compound & symmetry & system & method & remark & result & measured \\
\hline
trigonal ordered Cs$_{0.5}$Rb$_{1.5}$KAs & P3m1, #156 & Ba on the Cs site, 1 in every 4 substituted & r2SCAN meta-GGA & - & a-axis length 5.925 Å; c lattice constant 10.98 Å; average distance from the dopant site to its 11 nearest neighbors 3.773 Å; volume change per atom -0.029 % & - \\
Sc6PtBi2 & P31m & neutral Bi interstitial, 27-atom cell & optB86b-vdW & - & density of states N(E) averaged over approximately E$_F$ ± 0.4 eV 1.003 states/eV per atom & - \\
monoclinic NiC$_4$N$_2$H$_8$O$_4$ & C2/m, #12 & sheet, 1 monolayer & HSEsol & - & electron effective mass m* 2.81 mₑ & - \\
trigonal Ba1 O6 Rh1 Ta1 & P312, #149 & - & SevenNet-0+D3(BJ) (machine-learned potential) & - & Hill shear modulus 24.43 GPa; VRH Young's modulus 66.60 GPa; C11 140.7 GPa; C12 87.17 GPa; C13 59.42 GPa; C33 82.56 GPa & - \\
stibnite (Sb$_2$S$_3$) & - & - & r2SCAN+D3(BJ) & - & a-axis length 11.43 Å; cell length b 3.833 Å; c lattice constant 11.16 Å & a = 11.311, b = 3.836, c = 11.229 Å (diffraction, on the paper's own axes) \\
D022 TaAl$_3$ & I4/mmm, #139 & Li on the Ta site, 1 in every 9 substituted & SevenNet-0 (machine-learned potential) & - & substitution energy 0.56 eV & - \\
orthorhombic ordered Hf$_{0.5}$Ti$_{0.5}$WO$_4$ (100) surface & Imm2, #44 & 10.1 Å thick film & HSE06 hybrid DFT & - & work function Φ 4.14 eV & - \\
HfNb2VC4 & I4/mmm & - & r2SCAN meta-GGA & - & density of states N(E) averaged over approximately E$_F$ ± 0.4 eV 0.403 states/eV per atom & - \\
tetragonal Nb2 W1 (001) surface & I4/mmm, #139 & 14.6 Å thick film & GGA-PBEsol & - & surface energy σ 2.81 J m⁻² & - \\
tetragonal Au1 V8 (100) surface & I4/mmm, #139 & 8.9 Å thick film & GGA-PBEsol & - & surface energy σ 3.05 J m⁻² & - \\
monoclinic Fe5 Pd7 (100) surface & C2/m, #12 & 13.2 Å thick film & DFT-LDA & - & magnetic moment per atom 1.44 μB/atom & - \\
orthorhombic ordered Ba$_{0.25}$Sr$_{0.75}$O$_2$ & Fmmm, #69 & - & GGA-PBEsol & doubtful & electron effective mass m* 0.74 mₑ & - \\
Cl2 Co2 O3 Te1 & - & sheet & LDA+U & - & largest atomic spin magnetic moment 2.625 μ_B & - \\
triclinic ordered Ta$_{0.5}$Nb$_{0.5}$As$_{1.75}$P$_{0.25}$ & P1, #1 & - & r2SCAN meta-GGA & - & atomic volume 17.8 Å3/atom & - \\
monoclinic Cr1 Mo8 W2 (100) surface & C2/m, #12 & 15.3 Å thick film & HSE06 hybrid DFT & - & density of states N(E) averaged over approximately E$_F$ ± 0.2 eV 0.494 states/eV per atom & - \\
TiAuAl & I4mm & Pb substituting for Al, 1 in 9 & HSE06 hybrid DFT & - & density of states N(E) averaged over approximately E$_F$ ± 0.4 eV 0.381 states/eV per atom & - \\
monoclinic Ag2 Cr2 S6 Si1 (010) surface & C2/m, #12 & 10.2 Å thick film & GGA-PBEsol & not the ground state & surface energy σ 0.72 J m⁻² & - \\
monoclinic O6 Ta2 V1 & C2/m, #12 & S on the O site (next to 1 Ta), 1 in every 24 substituted & r2SCAN+D3(BJ) & - & total spin moment per cell 12 μ_B; largest atomic spin magnetic moment 2.385 μ_B & - \\
Ga2AlBAs4 & Cm & S substituting for As (site 1 of 4), 1 in 36 & HSE06 hybrid DFT & - & calculated largest energy gap near the Fermi level 1.272 eV; calculated electronic gap between occupied and empty levels 0.000 eV & - \\
chalcopyrite CuGaSe2 & I-42d & (110) surface, 4.0 Å film & PET-MAD-S 1.6 (machine-learned potential) & - & surface energy σ 0.37 J m⁻² & - \\
Sc6CN2 & C2/m & (100) surface, 20.6 Å film & HSEsol & - & calculated VBM–CBM gap 0.00 eV & - \\
monoclinic Al2 Ge2 O7 (001) surface & C2/c, #15 & 13.7 Å thick film & SCAN & - & electron affinity 4.22 eV & - \\
tetragonal Mg1 Ni1 Sc2 & P4/mmm, #123 & Pb on the Mg site, 1 in every 8 substituted & r2SCAN meta-GGA & - & a-axis length 3.216 Å; c lattice constant 7.537 Å; average distance from the dopant site to its 12 nearest neighbors 3.209 Å; volume change per atom -1.178 % & - \\
orthorhombic Ba3 Ga2 Si2 & Immm, #71 & neutral Ar interstitial, supercell size: 35 atoms & r2SCAN+SOC & - & density of states N(E) averaged over approximately E$_F$ ± 0.4 eV 0.381 states/eV per atom & - \\